Experimentally, CrO(OH) (Pmn21) has a bulk modulus of 191 GPa (300 K, synchrotron X-ray diffraction to 6.2 GPa). When bracewellite (chromium oxide hydroxide) is calculated with r2SCAN+U, the K$_{0}$ is 151 GPa.
When EuIn$_{2}$ intermetallic [P6$_{3}$/mmc, no. 194] is calculated with r2SCAN, the modulus of elasticity in shear is 35 GPa and the tensile modulus is 82 GPa.
When NaPbO(OH) [P4/nmm, no. 129] is calculated with r2SCAN+rVV10, the formation enthalpy is -1.36 eV/atom.
We ran r2SCAN on Lu2Mn3Fe [Ama2] and found that its maximum local magnetic moment is 3.52 Bohr magnetons, its J$_{s}$ is 0.00 T, its absolute value of the spin polarization at E$_{F}$ is 0.0 % and its energy by which FM order is favored over the best competing order is -143.3 meV per magnetic atom.
We ran PBE on caesium hexafluorozirconate (Cs$_{2}$ZrF$_{6}$) [P$\bar{3}$m1, no. 164] and found that its calculated smallest valence-to-conduction band separation at the same k-point is 6.97 eV.
We ran r2SCAN on NiVO$_{3}$ (nickel vanadium oxide) [P$\bar{1}$, no. 2] and found that its volume is 9.7 Å³/atom.
When Mg3TeSeS [Cc] is calculated with r2SCAN+rVV10, the formation enthalpy is -1.36 eV/atom.
We ran r2SCAN on BaAu2O4 [I41/a] and found that its K$_{0}$ is 104 GPa.
We ran G₀W₀@r2SCAN, before the exciton on InSnBr$_{3}$ (indium tin bromide) [Cmcm, no. 63] and found that its calculated E$_{g}$ (G0W0, no excitonic correction) is 2.78 eV.
We ran HSE06 on Cs$_{2}$Ta$_{3}$I$_{6}$Cl$_{3}$ [R$\bar{3}$, no. 148] and found that its calculated E$_{gap}$ is 1.91 eV.
When InCl (P213) is measured, the volume is 29.56 Å³/atom (diffraction). When beta-indium monochloride is calculated with PBE, the volume is 31.3 Å³/atom.
When GdYb$_{4}$O$_{5}$ (gadolinium ytterbium oxide) [I4/mmm, no. 139] is calculated with r2SCAN, the magnetic moment per atom is 0.00 Bohr magnetons per atom.